compound & space group & system & functional & remark & result & measured \\
\hline
Cd$_4$O$_4$SbY & P4/mmm & - & PBE & - & ρ 6.518 g/cm3; mean nearest-neighbor separation 2.340 Å; a 4.747 Å; unit cell dimension c 8.188 Å; mean bond length between the Sb site and its 8 nearest neighbours 2.980 Å & - \\
K$_2$Li$_8$NbO$_{10}$V & P1 & - & PET-OMat-S (machine-learned potential) & - & lowest q = 0 optical phonon frequency ν$_{opt}$ (minus sign if imaginary) 85.19 1/cm & - \\
CdMg3Sn2O8 & Imm2 & - & MACE-MPA-0 (machine-learned potential) & - & volume per atom 12.6 A^3/atom & - \\
AgInMn$_2$Te$_4$ & I$\bar{4}$2m & - & PBE & - & heat of formation -0.21 eV atom⁻¹ & - \\
BN & Fmm2 & - & GFN1-xTB (tight binding) & - & volume per atom 9.3 A^3/atom & BN (F-43m): volume = 5.91 Å³/atom (diffraction) \\
Ni$_2$PdPt & Cm & spins alternating (100) planes & LDA & doubtful: it includes the strain energy of another functional's geometry & energy with respect to the ferromagnetically initialized state 23.20 meV per Ni atom & - \\
CaS$_2$ & I4/mmm & - & r2SCAN & - & reciprocal of the direction-averaged inverse hole effective mass 0.778 m₀ & - \\
AsMo & P6$_3$/mmc & - & r2SCAN & - & density of states N(E) averaged over approximately E$_F$ ± 0.2 eV 0.461 states/eV per atom & - \\
Se$_4$SnTa & P2/m & - & PBE+D3(BJ) & - & heat of formation -0.54 eV atom⁻¹ & - \\
ordered In$_{0.5}$Ga$_{0.5}$N & Cm & -1.5% uniaxial strain along [010] & GFN1-xTB (tight binding) & - & volume per atom 14.8 A^3/atom & - \\
Hg$_2$Se$_3$Zn & C2 & - & LDA & doubtful: it includes the strain energy of another functional's geometry & heat of formation -0.29 eV atom⁻¹ & - \\
ordered Sc$_{0.8}$In$_{0.2}$N & I4/mmm & +1% uniaxial strain along [110] & PBEsol & - & volume per atom 11.6 A^3/atom & - \\
O$_2$Ti & P3$_1$21 & - & PBE & - & ρ 2.194 g/cm3; mean nearest-neighbor separation 1.822 Å; a 5.755 Å; unit cell dimension c 6.323 Å; smallest separation between any titanium atom and another atom 1.822 Å & O2Ti (rutile, P42/mnm): density = 4.23 g/cm³ (from specific gravity) \\
CoCr$_2$Ga & Fm$\bar{3}$m & - & optB86b-vdW & - & heat of formation 0.19 eV atom⁻¹ & - \\
B$_6$P & R$\bar{3}$m & at 4.5 GPa & HSE06@PBE & doubtful: the k-points may have missed a band edge, or a crossing of bands & calculated band gap E$_g$ 3.50 eV & B6P (R-3m) at ambient pressure: band gap = 3.3 eV (300 K, indirect) \\
ordered In$_{0.5}$Al$_{0.5}$N & P3m1 & -0.8% biaxial strain in the (0001) plane & CHGNet 0.3.0+D3(BJ) (machine-learned potential) & without LO-TO splitting & highest optical phonon frequency at Γ 657 1/cm & - \\
AgAu$_2$Sn & F$\bar{4}$3m & - & PBE & - & volume per atom 19.8 A^3/atom & - \\
ordered Mg$_{0.25}$Zn$_{0.75}$O & I$\bar{4}$2m & +2.4% biaxial strain in the (001) plane & PBEsol & - & a 4.663 Å; unit cell dimension c 8.746 Å; ρ 4.967 g/cm3; mean nearest-neighbor separation 1.976 Å; minimum distance from Mg to its nearest neighbors 1.973 Å; d$_{max}$ from Mg to its first coordination shell 1.973 Å & - \\
Ge$_2$MgO$_6$Zn & Pmc2$_1$ & - & LDA & - & electron effective mass 0.27 m₀ & - \\
FeIrNi$_2$ & Fm$\bar{3}$m & - & r2SCAN & doubtful: it includes the strain energy of another functional's geometry & heat of formation 0.42 eV atom⁻¹ & - \\
P$_4$V$_3$W & P$\bar{3}$m1 & - & PET-MAD-S 1.6 (machine-learned potential) & - & volume per atom 13.5 A^3/atom & - \\
fluorite-type ScH2 & Fm-3m & +3% biaxial strain in the (001) plane, other dimensions held & r2SCAN & - & lowest q = 0 optical phonon frequency ν$_{opt}$ (minus sign if imaginary) 911.7 1/cm & - \\
AlC$_2$V & P3m1 & - & PBEsol & - & a 3.397 Å; unit cell dimension c 8.366 Å; ρ 4.049 g/cm3; mean nearest-neighbor separation 1.973 Å; minimum distance from V to its nearest neighbors 1.966 Å; d$_{max}$ from V to its first coordination shell 2.037 Å & - \\
Pt & Fm-3m & - & LDA & - & density of states N(E) averaged over approximately E$_F$ ± 0.2 eV 1.743 states/eV per atom; mean carrier speed at the Fermi energy 4.410 10⁵ m/s; G$_{Hill}$ 68.84 GPa; VRH Young's modulus 192.0 GPa; stiffness matrix element C11 373.7 GPa; stiffness matrix element C12 268.0 GPa & shear modulus = 60.9 GPa (fcc), Young's modulus = 168 GPa (fcc), C11 = 346.7 GPa (cubic, single crystal), C12 = 251 GPa (cubic, single crystal, 298 K) \\